Simulation summary

Task: estimate the hybrid DFT (HSE06) result for rhombohedral ordered Cd0.5Hg0.5CN2 in #166 ((2,2) superlattice).
Answer: conduction-band effective mass 0.81 m₀

Q: What does vdW-DF-cx give for tetragonal indium vanadate in #88 (remark: doubtful: it includes the strain energy of another functional's geometry)?
A: The E_f is -2.2 eV atom⁻¹.

Task: estimate the EV93 result for BaSrMgZnN in Pmmm (1 + 1 superlattice).
Answer: N(E) within ~0.4 eV of EF 0.665 states/eV per atom

Task: estimate the DFT (r2SCAN) result for hexagonal VNiGe in #187.
Answer: V/N 13 Å3/atom

Task: estimate the LAK result for Na2RhSbSe4 in P2/m (1 + 1 superlattice) (remark: doubtful: it includes the strain energy of another functional's geometry).
Answer: E_f -0.7 eV atom⁻¹

Task: estimate the MACE-MPA-0 (machine-learned potential) result for tetragonal HfFeIr2Co2AlGa in #115 ((1,1) superlattice).
Answer: compression modulus 211 GPa

Q: What does hybrid DFT (HSE06) give for monoclinic CuNiZn2Ge in #13 ((2,2) superlattice)?
A: The theoretical bandgap is 0.0 eV.

Task: estimate the hybrid DFT (HSE06) result for hexagonal ordered MgPtAl0.5Ga0.5 in #187 ((1,1) superlattice) (remark: doubtful: it includes the strain energy of another functional's geometry).
Answer: E_f -0.8 eV atom⁻¹

Q: What does DFT (r2SCAN) give for CsKAgF5 in Pmm2 (2 + 2 superlattice)?
A: The theoretical bandgap is 0.0 eV.

Task: estimate the vdW-DF-cx result for hexagonal gallium nitride.
Answer: V/N 12 Å3/atom
Measurements on it find a volume of 11.52 Å³/atom (diffraction).

Task: estimate the DFT (PBEsol) result for SrCaMo2O8 in I-4 (1 + 1 superlattice).
Answer: E_f -2.6 eV atom⁻¹

Q: What does DFT (PBEsol) give for zinc-blende cadmium selenide?
A: The V/N is 28 Å3/atom.
When CdSe (P63mc) is measured, the volume is 28.05 Å³/atom (diffraction).